Formula  Symmetry  Case  measured  Method  Remark  Computed energy band gap [eV]
hexagonal lithium bismuthide  P63/mmc, #194  +1.6% [11-20] uniaxial strain  unstrained Li3Bi (Fm-3m): band gap = 0.7 eV (thermal gap)  mBJ  -  1.09
rhombohedral Bi2LiKO6  R3, #146  -  -  HSE06@PBE  -  0.93
RuIn3  P42/mnm  -3% uniaxial strain along [110]  -  HSE06@PBE  -  0.48
vacancy-ordered double perovskite cesium tellurium iodide  -  -  optical gap = 1.52 eV (optical)  HSE06@PBE  -  1.95
monoclinic titanium orthosilicate  P2, #3  +1.5% [001] uniaxial strain  -  HSE06 hybrid DFT  -  5.77
tetragonal hafnia  P42/nmc, #137  -  HfO2 (phase not stated): band gap = 6.0 eV (gate dielectric)  HSE06@PBE  -  6.54
C40 chromium disilicide  -  +2% [0001] uniaxial strain  unstrained CrSi2 (C40, P6222): band gap = 0.35 eV (single crystal)  RPBE  -  0.41
cubic K2PtBr6  Fm-3m  -  -  r2SCAN meta-GGA  -  1.31
rhombohedral PbCs4Cl6  R-3c, #167  -  optical gap = 4.37 eV (optical absorption)  HSEsol  -  5.22
LiOH  P4/nmm  +2% biaxial strain in the (001) plane  -  r²SCAN+D3(BJ)  -  4.99
triclinic PtPdSe4O10  P-1, #2  -  -  r2SCAN meta-GGA  -  0.89
body-centered cubic tin  -  pressurized to 0.5 GPa  Sn (α, Fd-3m) at ambient pressure: band gap = 0.0 eV (300 K)  WC  -  0.00
tetragonal SnTiSr2O6  P4/mmm, #123  same cell size and shape as Ba2TiSnO6  -  HSE06 hybrid DFT  -  3.21
AlNO4  I-4  -  -  GW (G₀W₀@PBE)  -  8.43
monoclinic SnSi2O6  C2, #5  (001) in-plane biaxial strain of -0.8%  -  HSE06@PBE  -  5.09
LuCuO2  R-3m  at 1.5 GPa  -  HSEsol  -  3.90
rhombohedral GeBiSbTe4  R-3m, #166  pressurized to 8 GPa  GeBiSbTe4 (trigonal, R-3m) at ambient pressure: band gap = 0.2 eV  rVV10  doubtful: so small a gap may close between the k-points  0.03
rhombohedral Al2InSc2N5  R-3m, #166  -  -  DFT (PBE)  -  1.45
trigonal Al2PbGeO6  P-3m1, #164  -  -  HSE06 hybrid DFT  -  0.00
orthorhombic TiHfN  Pmn21, #31  -  -  DFT-LDA  -  0.00
rhombohedral BaB2ZrO6  R-3, #148  (0001) plane strained biaxially by +2%, remaining dimensions unchanged  -  HSEsol  -  5.73
hexagonal titanium dioxide  P63/mmc, #194  -  TiO2 (TiO2(B)): band gap = 3.0 eV (n-type)  DFT (PBEsol)  -  3.32
MoSSe  -  sheet  -  DFT-LDA  -  1.75
rhombohedral bismuth telluride  R-3m, #166  (0001) in-plane biaxial strain of +0.75%  unstrained Bi2Te3 (tellurobismuthite, R-3m): band gap = 0.15 eV  optB86b-vdW  -  0.18
4H-SnS2  P63mc  -  band gap = 2.22 eV (4-layer polytype, optical absorption)  HSE06 hybrid DFT  -  1.96
NaCl-type cerium monoxide  -  (111) in-plane biaxial strain of -1.5%  -  r2SCAN meta-GGA  -  0.00
orthorhombic SnZrPb2O6  Pmm2, #25  -  -  HSE06 hybrid DFT  -  3.41
trigonal Bi2GaIn  P3m1, #156  -  -  r2SCAN meta-GGA  -  0.00
orthorhombic hafnium silicate  Cmmm, #65  same cell size and shape as TiSiO4  unstrained HfSiO4 (amorphous): band gap = 6.0 eV  HSE06 hybrid DFT  -  3.41
monoclinic BiTlTeSe  C2/m, #12  -  -  AM05  -  0.35
tetragonal Hf2ZrPb3O9  P4/mmm, #123  same cell size and shape as Ba3ZrHf2O9  -  vdW-DF  -  2.47
Li8SrMgB4O12  P2/m  -  -  HSE06@PBE  -  6.27